formula & space group & system & theory & remark & computed energy band gap [eV] & experiment \\
\hline
Rb2NaFeBr6 & Immm & spins 120° spiral & HSE06 & - & 2.48 & - \\
Au-In compound AuIn & P2_1/m, No. 11 & - & HSE06 & - & 0.00 & AuIn (phase not stated): band gap 0 eV (a metal, no gap) \\
ordered Hf0.5Zr0.5Fe2 & P-3m1, No. 164 & - & LDA & - & 0.00 & - \\
Sr6Pt2Au & P-31m & +2.4% biaxial strain in the (0001) plane & HSE06 & - & 0.00 & - \\
Ge3Bi2Te6 & R-3m, No. 166 & [1-100], [0001] shear strain component = +3.6% & rev-vdW-DF2 & - & 0.55 & unstrained Ge3Bi2Te6 (R-3m): band gap 0.24 eV (0 K) \\
Ti4ZnSiC2 & P-6m2, No. 187 & - & HSE06 & - & 0.00 & - \\
Ag4InGa & Cmcm & - & r2SCAN & - & 0.00 & - \\
HgSe (mercury selenide) & P3_221, No. 154 & +2.4% [1-100] uniaxial strain & PBEsol & - & 0.56 & unstrained HgSe (F-43m): band gap 0.0 eV (zero-gap material) \\
MgCd5Se6 (magnesium cadmium selenide) & R3, No. 146 & - & HSE06 & - & 1.88 & - \\
Na3CaYTe4 & P-43m & - & GW (G0W0 from PBEsol) & - & 3.54 & - \\
Sn3TaTeSe7 & Pm & - & HSE06+D3(BJ) & - & 0.00 & - \\
Bi4Te3 (bismuth telluride) & R-3m, No. 166 & - & HSE06+D3(BJ) & - & 0.00 & - \\
Co-Mg compound Co2Mg3 & P-3m1, No. 164 & - & PBEsol+SOC & - & 0.00 & - \\
Cr-Rh-Pb compound CrRh2Pb & I4/mmm, No. 139 & ε_biax = +2% in the (001) plane & PBEsol+SOC & - & 0.00 & - \\
PtGeNiSi3 & Pm, No. 6 & fixed PtPdNiSi3 cell & PBEsol & - & 0.00 & - \\
cubic perovskite TlMnF3 & - & -2% [001] uniaxial strain & AM05 & - & 1.72 & - \\
BaLaCuS2Se & Cmcm, No. 63 & ε_biax = +3% in the (100) plane & HSE06 & - & 2.01 & - \\
Ti-Cu-Cd compound TiCu4Cd & F-43m, No. 216 & fixed ZrCu4Cd cell & LDA & - & 0.00 & - \\
AlB5N6 & P3m1, No. 156 & ε_biax = -1.2% in the (10-10) plane & PBEsol & - & 2.92 & - \\
Ta-Ti-W compound TaTiW4 & C2/m, No. 12 & +1.6% strain along [010], no Poisson relaxation & r2SCAN & - & 0.00 & - \\
GeI3 & R-3, No. 148 & fixed SiI3 cell & evGW0@r2SCAN & - & 4.11 & - \\
Mn-Pt compound Mn5Pt & P-62m, No. 189 & fixed Mn5Ni cell & PBEsol & - & 0.00 & - \\
N & R-3c, No. 167 & pressurized to 0.5 GPa & RS-DDH & doubtful: the pseudopotential, basis or grid may have caused an error & 13.38 & N2 (Pa-3): optical gap 8.5 eV (film, 6 K, VUV absorption) \\
Zr3Ti3C2N4 & Pmm2 & -1.2% uniaxial strain along [010] & r2SCAN & - & 0.00 & - \\